Computed values

DFT (PBE) gives trigonal VHfS4 (P-3m1) (remark: doubtful: it includes the strain energy of another functional's geometry) an energy of formation of -1.24 eV per atom.

DFT (r2SCAN) predicts that trigonal GeSb2O6 (P-31m) has an energy of formation of -1.42 eV per atom.

PBE+U predicts that rhombohedral Ti3MnLi2O8 (R-3m) has an energy of formation of -3.06 eV per atom.

DFT (PBEsol) gives cubic BiTiO3 (Pm-3m) an energy of formation of -2.06 eV per atom.

PBEsol+D3 predicts that vacancy-ordered double perovskite Rb2SnCl6 (Fm-3m) has an energy of formation of -1.79 eV per atom. As measured, Rb2SnCl6 (Fm-3m) has a formation enthalpy of -1529 kJ/mol (powder, 298 K, solution calorimetry).

DFT (PBEsol) predicts that an atomically thin sheet of ordered Hf0.5Zr0.5Se2 has an energy of formation of -1.32 eV per atom.

DFT (PBEsol) gives trigonal Ge3STe2 (P-3m1) (remark: doubtful: it includes the strain energy of another functional's geometry) an energy of formation of -0.13 eV per atom.

DFT (PBE) predicts that cubic GaNdO3 (Pm-3m) has an energy of formation of -2.46 eV per atom.

MACE-MPA-0 (machine-learned potential) predicts that Cu3Zn5O8 (Amm2) has an energy of formation of -1.16 eV per atom.

SevenNet-0 (machine-learned potential) predicts that MnFePtCo5 (Pmmm) has an energy of formation of -0.04 eV per atom.

DFT (PBEsol) predicts that WPt2 (Immm) has an energy of formation of -0.38 eV per atom.

DFT (PBEsol) gives orthorhombic Ru3Pt2CoFe2 (Pmm2) an energy of formation of 0.06 eV per atom.